LiTaF6 (P42/mcm)
functional: DFT-r2SCAN
average volume per atom: 12 Å³/atom

W5Si3 (I4/mcm), -0.8% biaxial strain in the (110) plane
functional: SevenNet-l3i5 (machine-learned potential)
average volume per atom: 14 Å³/atom

Sb4N6S (Pnnm)
functional: DFT-HSE06
average volume per atom: 22 Å³/atom

ZnS (P63mc), +1% biaxial strain in the (0001) plane
functional: Stillinger-Weber (force field)
average volume per atom: 20 Å³/atom
expt.: unstrained ZnS (10-layer polytype, P63mc): volume = 19.76 Å³/atom (diffraction)

ordered Sb3Te0.5Se1.5 (Pm), (100) plane strained biaxially by +1.2%
functional: DFT-r2SCAN
average volume per atom: 30 Å³/atom

MoSi4C5 (R3m), (0001) plane strained biaxially by -1%
functional: DFT-r2SCAN
average volume per atom: 11 Å³/atom

Cu3AsTe4 (Pmn21), (001) plane strained biaxially by -1.5%
functional: PET-OMat-S (machine-learned potential)
average volume per atom: 27 Å³/atom

C12H14Cl2N2O8 (P-1)
functional: PET-OMat-S+D3(BJ) (machine-learned potential)
average volume per atom: 10 Å³/atom
expt.: volume = 10.17 Å³/atom (120 K, diffraction)

In3AlN3As (Pm)
functional: DFT-PBEsol
average volume per atom: 17 Å³/atom

C18H12N6NiS4 (P-1), at 3 GPa
functional: r2SCAN+rVV10
average volume per atom: 11 Å³/atom
expt.: C18H12N6NiS4 (P-1) at ambient pressure: volume = 12.39 Å³/atom (15 K, diffraction)

BeHg3S4 (P-43m), P = 2 GPa
functional: PET-OMat-S (machine-learned potential)
average volume per atom: 22 Å³/atom

Cu2SnGeS6 (R3)
functional: rev-vdW-DF2
average volume per atom: 20 Å³/atom

MnNi3Co (I4mm)
functional: DFT-r2SCAN
remark: doubtful: the cells may be in different spin or electronic states, so their differences needn't come from the stated change
average volume per atom: 11 Å³/atom

Li2CdIn (F-43m)
functional: DFT-PBEsol
average volume per atom: 18 Å³/atom

cubic RbNiF3
functional: SevenNet-0 (machine-learned potential)
average volume per atom: 14 Å³/atom
expt.: RbNiF3 (P63/mmc): volume = 14.10 Å³/atom (diffraction)

Ti2Ta5 (I4/mmm), (100) plane strained biaxially by -2.4%
functional: EAM (force field)
average volume per atom: 18 Å³/atom

FeMg6Ge2 (P-62m)
functional: AM05
average volume per atom: 19 Å³/atom

W3MoO12 (Pmm2)
functional: DFT-r2SCAN
average volume per atom: 14 Å³/atom

Si4CSn3 (Pmm2), (001) plane strained biaxially by -2%
functional: DFT-PBEsol
average volume per atom: 21 Å³/atom

Ga7As6Sb (R3m), +1% biaxial strain in the (0001) plane
functional: BEEF-vdW
average volume per atom: 25 Å³/atom

MgPd5Al2 (I4/mmm)
functional: DFT-PBEsol
average volume per atom: 15 Å³/atom

CsSrCaO6Cl (R3)
functional: DFT-PBEsol
average volume per atom: 15 Å³/atom

Y2Si2O7 (P21/m), -1% biaxial strain in the (010) plane
functional: DFT-PBEsol
average volume per atom: 13 Å³/atom
expt.: unstrained Y2Si2O7 (P21/m): volume = 12.79 Å³/atom (diffraction)

Hf5TaSiC3 (P3m1)
functional: DFT-r2SCAN
average volume per atom: 16 Å³/atom